Calculations on LaNaSSe (C2/m) with HSE (remark: doubtful: it includes the strain energy of another functional's geometry) yield an energy of mixing from NaLaSe2 and NaLaS2 in the R-3m structure of 6.009 meV/atom.
With PET-OMAD-S (machine-learned potential), we obtain for CaO (calcia) a bulk modulus of 110 GPa. As measured, it has a bulk modulus of 113 GPa.
Calculations on intermetallic W2IrRh (Cmmm) with BEEF-vdW (remark: doubtful) yield a mean Fermi velocity of 6.596 10⁵ m/s.
Calculations on ordered Mg0.75Zn0.25S0.5Se0.25Te0.25 (Pm) with AM05 (remark: doubtful: it includes the strain energy of another functional's geometry) yield a formation energy of -1.03 eV/atom.
Calculations on MgLa2ZrO6 (R-3) with B3LYP yield a calculated smallest direct gap of 6.406 eV.
Calculations on Cu2SnS3 (Cc) (at 3 GPa) with HISS yield a calculated band gap of 1.47 eV.
Calculations on B3 beryllium telluride (+6.75% shear deformation between [110] and [001]) with HSE yield a calculated smallest direct gap of 3.657 eV. When unstrained BeTe (F-43m) is measured, the smallest direct gap is 4.2 eV.
Calculations on HgZnSSe (P3m1) (+2% biaxial strain in the (0001) plane) with ωB97X yield a calculated smallest direct gap of 5.012 eV.
With r²SCAN, we obtain for Cs2CdS2 (Ibam) (-1.6% biaxial strain in the (010) plane) a lattice constant a of 7.311 Å, a lattice constant b of 14.22 Å, a lattice constant c of 6.658 Å, a density of 4.246 g/cm³, a mean distance to the nearest neighbour of 2.971 Å and a shortest distance from Cs to its first shell of neighbours of 3.563 Å.
With HSE, we obtain for K3WS4 (I-43m) a calculated band gap of 0.00 eV.
Calculations on AlBGa2Sb4 (R3m) with PET-MAD-S 1.6 (machine-learned potential) yield a bulk modulus of 57 GPa.
Calculations on CaMo2O5 (calcium molybdenum oxide) (P21/m) ((100) biaxial strain, ε = +1.5%) with PET-MAD-S 1.6 (machine-learned potential) (remark: without LO-TO splitting) yield a highest zone-center phonon of 806 cm-1.
Calculations on BCCo4Sc2Si2 (Amm2) with LDA yield a density of states within about 0.2 eV of the Fermi level of 0.452 states/eV per atom.
With GGA-PBEsol, we obtain for CN2Ta3 (P-62m) a resistivity at 300 K of 20.3 μΩ cm.
With r²SCAN, we obtain for SrLa2Zn3 (P4/mmm) (on the lattice of CaLa2Zn3) a mean distance to the nearest neighbour of 3.202 Å and a mean distance from the Sr site to its 8 nearest neighbours of 3.323 Å.
Calculations on Sr2SiO4 (distrontium silicate) (I4/mmm) with MACE-MPA-0 (machine-learned potential) yield a lowest optical phonon at the zone centre (negative if imaginary) of 140.9 cm⁻¹.
Calculations on intermetallic NbCuNi6 (Cmmm) with HSE yield a lowest optical phonon at the zone centre (negative if imaginary) of 56.87 cm⁻¹.
With LDA+SOC, we obtain for HfAlS (hafnium aluminum sulfide) (P4/nmm) (lattice fixed to that of HfGaS) a density of states within about 0.2 eV of the Fermi level of 0.356 states/eV per atom.
Calculations on TiZn2Sb (I-4m2) (on the lattice of ZrZn2Sb) with HSE yield a density of states within about 0.2 eV of the Fermi level of 0.402 states/eV per atom and a mean Fermi velocity of 4.807 10⁵ m/s.
Calculations on VAlB (vanadium aluminum boride) (Cmcm) with r²SCAN+SOC yield a volume of 10.8 Å³/atom.
Calculations on intermetallic V3Zn6Al2Ga (C2/m) ((001) biaxial strain, ε = -0.75%) with r²SCAN yield a volume of 13.6 Å³/atom.
With r²SCAN, we obtain for ZnSiAs2 (Pna21) a static dielectric constant of 12.2.
Calculations on Cs3RbPb4I12 (Pm) with r²SCAN yield a formation energy of -1.35 eV/atom.
With HSE, we obtain for MgCN2 (P63/mmc) a calculated band gap of 4.94 eV.
Calculations on Ba5Sb4O15 (P-3m1) with PET-MAD-S 1.6+D3(BJ) (machine-learned potential) yield an elastic constant C44 of 53.51 GPa, a Poisson's ratio (Hill average) of 0.275, a longitudinal speed of sound in a polycrystal of 5.428 km/s, a transverse speed of sound in a polycrystal of 3.024 km/s and an elastic Debye temperature of 413.4 K.
With HSE, we obtain for Cr3Rh (Pm-3m) a volume of 11.9 Å³/atom.
Calculations on intermetallic BaHg (Pm-3m) with GGA-PBEsol yield a bulk modulus of 29 GPa.
With HSE, we obtain for CaCu2Te2 (calcium copper telluride) (P-3m1) a lowest optical phonon at the zone centre (negative if imaginary) of 37.06 cm⁻¹.
Calculations on intermetallic LuCu4In (F-43m) ((001) biaxial strain, ε = +1.2%) with r²SCAN yield a lowest optical phonon at the zone centre (negative if imaginary) of 110.8 cm⁻¹.
Calculations on intermetallic Mo2NiGa (F-43m) with GGA-PBEsol yield a formation energy of 0.08 eV/atom.
Calculations on Ti3AuZn2 (P4mm) with HSE yield a calculated band gap of 0.00 eV.
Calculations on Na2MnSnS4 (sodium manganese tin sulfide) (I-4) ((001) biaxial strain, ε = +2%) with r²SCAN yield a magnetic moment of 0.00 μB/atom.